Simulation summary

According to SevenNet-l3i5+D3(BJ) (machine-learned potential), tetragonal ordered InP₀.₅As₀.₅ in P-4m2, tetragonal (shear strain of +6.75% between the [001] and [100] directions) (remark: without LO-TO splitting) has a highest Γ-point phonon frequency of 322 cm-1.

According to rev-vdW-DF2, tetragonal HfGeO₄ in P-4m2, tetragonal has a heat of formation of -2.56 eV/atom.

According to DFT (PBE), barium monoferrite (BaFe₂S₄) (uniaxial [100] strain of -1%) has a maximum local spin moment of 2.592 Bohr magnetons, a strain energy of 0.233 meV/atom and a uniaxial stress (tension positive) of -0.278 GPa.

At the MEAM (force field) level, fluorite-type PtAl₂ (-2% isotropic strain within the (001) plane) shows a volume per atom of 18.7 Å3/atom. In experiments on unstrained PtAl2 (Fm-3m), the volume is 17.20 Å³/atom (diffraction).

At the rSCAN level, trigonal Ge₂As₂Te₅ in P-3m1, trigonal (-0.8% isotropic strain within the (0001) plane) (remark: doubtful: the gap is so narrow that the bands may be inverted) shows a directionally averaged hole effective mass (harmonic mean) of 0.069 m_0.

At the MACE-MPA-0 (machine-learned potential) level, hexagonal CaSeO₄ in P6₂22, hexagonal shows a stiffness matrix element C44 of 25.95 GPa, a νH of 0.290, a polycrystalline longitudinal sound velocity of 5.706 km s⁻¹, a transverse sound velocity vt of the polycrystalline aggregate of 3.104 km s⁻¹ and an elastic Debye temperature θD of 399.4 K.

At the PBEsol+D3 level, orthorhombic Al₃PAs₂ in Cmc2₁, orthorhombic (uniaxial [010] strain of -1.5%) shows a directionally averaged hole effective mass (harmonic mean) of 0.331 m_0.

According to rev-vdW-DF2+U, tetragonal barium manganese antimonide (BaMnSb₂) in I-4m2, tetragonal (at 8 GPa) has a maximum local spin moment of 4.279 Bohr magnetons. Measurements on BaMnSb2 (I4/mmm) find an ordered moment of 3.95 μB (for Mn, at 4 K, by neutron diffraction, on a single crystal).

According to DFT (PBE), tetragonal lead tin titanium oxide (Pb₂SnTiO₆) in I4/m, tetragonal has a heat of formation of -1.84 eV/atom.

At the DFT-LDA level, Ti6GaBSb in P-6 (+1% uniaxial strain along [0001]) shows a calculated electronic band gap of 0.00 eV.

At the DFT-LDA level, monoclinic MnZnSSe in Cm, monoclinic (remark: doubtful) shows a directionally averaged hole effective mass (harmonic mean) of 0.481 m_0.

At the EAM (force field) level, CoFe in Cmmm (at 6 GPa) shows a volume per atom of 11.0 Å3/atom. When CoFe (Pm-3m) at ambient pressure is measured, the volume is 11.66 Å³/atom (diffraction).

At the PET-OMat-S (machine-learned potential) level, Co3Ag in Pmmm (-1.5% biaxial strain in the (001) plane) shows a strain energy of 3.952 meV/atom and a mean in-plane stress σ∥ (positive = tensile) of -3.279 GPa.

At the PBE+D3(BJ) level, orthorhombic gold copper oxide (AuCuO₄) in Amm2, orthorhombic (at 4 GPa) shows a volume per atom of 10.7 Å3/atom.

At the DFT (PBE) level, cubic Ni₃Ge₂Si₃As₆ in I-43m, cubic shows a lattice constant a of 10.05 Å.

According to PBE+D3(BJ), hexagonal TaPI in P-6m2, hexagonal (ordered P-6m2 structure with 5% unlike-atom pairs) has a density of states N(E) averaged over approximately EF ± 0.4 eV of 0.521 states/eV per atom and a ΔE relative to the P-6m2 ordered structure (30% unlike pairs) of -47.42 meV/atom.